Simulation summary

Task: estimate the DFT-LDA result for trigonal Se ([11-20] axis strained uniaxially by +4.5%) (remark: doubtful: it relaxed to a cell whose proportions differ from the given one's by over 8%; without LO-TO splitting).
Answer: highest optical phonon frequency at Γ 204 1/cm
When unstrained Se (trigonal selenium, P3121) is measured, the highest zone-centre phonon is 237 cm⁻¹ (single crystal, A1, Raman).

Q: What does r²SCAN give for monoclinic CdSiO3 ([010] axis strained uniaxially by +1%) (remark: without LO-TO splitting)?
A: The highest optical phonon frequency at Γ is 1112 1/cm.

Q: What does r²SCAN give for MoIrRh3Ni3 [P-4m2] (remark: without LO-TO splitting)?
A: The highest optical phonon frequency at Γ is 236 1/cm.

Q: What does GGA-PBEsol give for SrAg4Ge3 [P4/mmm] (remark: without LO-TO splitting)?
A: The highest optical phonon frequency at Γ is 233 1/cm.

Q: What does PET-OMAD-S+D3(BJ) (machine-learned potential) give for Zn2GeO4 [R-3] (remark: without LO-TO splitting)?
A: The highest optical phonon frequency at Γ is 779 1/cm.
In experiments on it, the highest zone-centre phonon is 802 cm⁻¹ (micro-Raman).

Q: What does MACE-MPA-0 (machine-learned potential) give for Mn4Ni3Al [Immm] (remark: doubtful: it relaxed to a cell whose proportions differ from the given one's by over 8%; without LO-TO splitting)?
A: The highest optical phonon frequency at Γ is 256 1/cm.

Task: estimate the SevenNet-0 (machine-learned potential) result for BaLa5Te8 [I-4] (remark: without LO-TO splitting).
Answer: highest optical phonon frequency at Γ 102 1/cm

Q: What does SevenNet-0 (machine-learned potential) give for LiTaSe2 [P63/mmc] (using the LiTaS2 cell parameters) (remark: without LO-TO splitting)?
A: The highest optical phonon frequency at Γ is 439 1/cm.